Computed values

When spinel FeCr2O4 is calculated with PBE+D3 (remark: D3 may have made this false), the rigidity modulus μ of the isotropic aggregate is 58.5 GPa, the orientation-averaged Young's modulus is 159 GPa, the Poisson coefficient ν in the isotropic approximation is 0.357, the single-crystal elastic constant C11 is 244 GPa, the single-crystal elastic constant C12 is 157 GPa and the single-crystal elastic constant C13 is 157 GPa. Experiment gives it a shear modulus of 104.9 GPa (chromite, spinel, single crystal, 298 K), a C11 of 322.5 GPa (chromite, single crystal, 298 K) and a C12 of 143.7 GPa (chromite, single crystal, 298 K).
When scheelite-type ZrGeO4 is calculated with HSE06+D3, the rigidity modulus μ of the isotropic aggregate is 104 GPa, the orientation-averaged Young's modulus is 273 GPa, the Poisson coefficient ν in the isotropic approximation is 0.312, the single-crystal elastic constant C11 is 445 GPa, the single-crystal elastic constant C12 is 187 GPa and the single-crystal elastic constant C13 is 147 GPa.
We ran r²SCAN0 on TlCl (Pm-3m) and found that its rigidity modulus μ of the isotropic aggregate is 11.2 GPa, its orientation-averaged Young's modulus is 29.6 GPa, its Poisson coefficient ν in the isotropic approximation is 0.322, its single-crystal elastic constant C11 is 47.5 GPa, its single-crystal elastic constant C12 is 17.8 GPa and its single-crystal elastic constant C13 is 17.8 GPa. Experiment gives it a shear modulus of 9.2 GPa, a Young's modulus of 24 GPa, a Poisson's ratio of 0.33 (CsCl type, 300 K, Hill average from single-crystal constants, ultrasonic pulse), a C11 of 40.3 GPa (single crystal) and a C12 of 15.3 GPa (single crystal).
When chalcopyrite CuAlS2 (I-42d) is calculated with RPBE, the rigidity modulus μ of the isotropic aggregate is 34.3 GPa, the orientation-averaged Young's modulus is 88.7 GPa, the Poisson coefficient ν in the isotropic approximation is 0.293, the single-crystal elastic constant C11 is 98.7 GPa, the single-crystal elastic constant C12 is 54.5 GPa and the single-crystal elastic constant C13 is 58.1 GPa.
We ran r²SCAN+D4 on hexagonal WB4 (P6_3/mmc) and found that its rigidity modulus μ of the isotropic aggregate is 234 GPa, its orientation-averaged Young's modulus is 561 GPa, its Poisson coefficient ν in the isotropic approximation is 0.198, its single-crystal elastic constant C11 is 591 GPa, its single-crystal elastic constant C12 is 122 GPa and its single-crystal elastic constant C13 is 102 GPa.
When FeAl2O4 (Fd-3m) is calculated with vdW-DF3-opt2, the rigidity modulus μ of the isotropic aggregate is 73.1 GPa, the orientation-averaged Young's modulus is 195 GPa, the Poisson coefficient ν in the isotropic approximation is 0.333, the single-crystal elastic constant C11 is 250 GPa, the single-crystal elastic constant C12 is 166 GPa and the single-crystal elastic constant C13 is 166 GPa. Experimentally, FeAl2O4 (Fd-3m) has a shear modulus of 84 GPa (hercynite spinel), a Poisson's ratio of 0.324 (spinel, 298 K, Hill average from single-crystal constants, ultrasonic pulse), a C11 of 266 GPa (single crystal, MHz ultrasonics) and a C12 of 182.5 GPa (single crystal, MHz ultrasonics).
When BeAlSiO4(OH) (P21/c) is calculated with DFT-PBEsol, the rigidity modulus μ of the isotropic aggregate is 92.2 GPa, the orientation-averaged Young's modulus is 229 GPa, the Poisson coefficient ν in the isotropic approximation is 0.241, the single-crystal elastic constant C11 is 272 GPa, the single-crystal elastic constant C12 is 83.3 GPa and the single-crystal elastic constant C13 is 98.8 GPa.
We ran OFR2 on W (Im-3m) and found that its rigidity modulus μ of the isotropic aggregate is 158 GPa, its orientation-averaged Young's modulus is 407 GPa, its Poisson coefficient ν in the isotropic approximation is 0.292, its single-crystal elastic constant C11 is 552 GPa, its single-crystal elastic constant C12 is 214 GPa and its single-crystal elastic constant C13 is 214 GPa. When W (Im-3m) is measured, the shear modulus is 148 GPa (drawn), the Young's modulus is 407 GPa (bcc, 293 K), the Poisson's ratio is 0.28 (polycrystal, 295 K), the C11 is 523 GPa (bcc, single crystal, 298 K) and the C12 is 198 GPa (cubic, single crystal, 293 K).
We ran vdW-DF3-opt2 on cubic LaB6 (Pm-3m) and found that its rigidity modulus μ of the isotropic aggregate is 133 GPa, its orientation-averaged Young's modulus is 320 GPa, its Poisson coefficient ν in the isotropic approximation is 0.202, its single-crystal elastic constant C11 is 480 GPa, its single-crystal elastic constant C12 is 28.2 GPa and its single-crystal elastic constant C13 is 28.2 GPa. Experiment gives it a Young's modulus of 479 GPa (298 K), a Poisson's ratio of 0.2, a C11 of 453.3 GPa (single crystal, 300 K, sound velocity) and a C12 of 18 GPa (single crystal, 200 K, ultrasonic).
We ran optB86b-vdW on TlSe-type TlInSe2 and found that its rigidity modulus μ of the isotropic aggregate is 15.0 GPa, its orientation-averaged Young's modulus is 38.5 GPa, its Poisson coefficient ν in the isotropic approximation is 0.283, its single-crystal elastic constant C11 is 45.8 GPa, its single-crystal elastic constant C12 is 18.2 GPa and its single-crystal elastic constant C13 is 16.9 GPa. When it is measured, the C11 is 42.11 GPa (single crystal, ultrasonic pulse-echo overlap), the C12 is 12.59 GPa (single crystal, ultrasonic pulse-echo overlap) and the C13 is 8.93 GPa (single crystal, ultrasonic pulse-echo overlap).
When antifluorite Mg2Pb is calculated with SCAN, the rigidity modulus μ of the isotropic aggregate is 29.6 GPa, the orientation-averaged Young's modulus is 71.8 GPa, the Poisson coefficient ν in the isotropic approximation is 0.211, the single-crystal elastic constant C11 is 76.1 GPa, the single-crystal elastic constant C12 is 24.2 GPa and the single-crystal elastic constant C13 is 24.2 GPa. When Mg2Pb (Fm-3m) is measured, the shear modulus is 28.3 GPa, the Young's modulus is 68.2 GPa, the Poisson's ratio is 0.21, the C11 is 71.7 GPa and the C12 is 22.1 GPa.
We ran DFT-r2SCAN on tetragonal HgIn2Te4 (I-42m) and found that its rigidity modulus μ of the isotropic aggregate is 14.3 GPa, its orientation-averaged Young's modulus is 36.6 GPa, its Poisson coefficient ν in the isotropic approximation is 0.279, its single-crystal elastic constant C11 is 40.1 GPa, its single-crystal elastic constant C12 is 26.0 GPa and its single-crystal elastic constant C13 is 19.9 GPa. In experiments on it, the C11 is 43.1 GPa (defect stannite, single crystal, 77 K, ultrasonic), the C12 is 25.4 GPa (defect stannite, single crystal, 77 K, ultrasonic) and the C13 is 21.8 GPa (defect stannite, single crystal, ultrasonic pulse superposition).
When orthorhombic CsSCN (Pnma) is calculated with rev-vdW-DF2, the rigidity modulus μ of the isotropic aggregate is 5.41 GPa, the orientation-averaged Young's modulus is 14.5 GPa, the Poisson coefficient ν in the isotropic approximation is 0.337, the single-crystal elastic constant C11 is 19.9 GPa, the single-crystal elastic constant C12 is 7.4 GPa and the single-crystal elastic constant C13 is 16.4 GPa.
When jacobsite (MnFe2O4) is calculated with revPBE, the rigidity modulus μ of the isotropic aggregate is 51.2 GPa, the orientation-averaged Young's modulus is 137 GPa, the Poisson coefficient ν in the isotropic approximation is 0.339, the single-crystal elastic constant C11 is 187 GPa, the single-crystal elastic constant C12 is 119 GPa and the single-crystal elastic constant C13 is 119 GPa.
We ran PBE+D3 on orthorhombic LaGaO3 (Pnma) and found that its rigidity modulus μ of the isotropic aggregate is 79.7 GPa, its orientation-averaged Young's modulus is 206 GPa, its Poisson coefficient ν in the isotropic approximation is 0.290, its single-crystal elastic constant C11 is 243 GPa, its single-crystal elastic constant C12 is 102 GPa and its single-crystal elastic constant C13 is 108 GPa.
When hexagonal W5B21 (P6_3/m) is calculated with optB86b-vdW, the rigidity modulus μ of the isotropic aggregate is 241 GPa, the orientation-averaged Young's modulus is 563 GPa and the Poisson coefficient ν in the isotropic approximation is 0.170.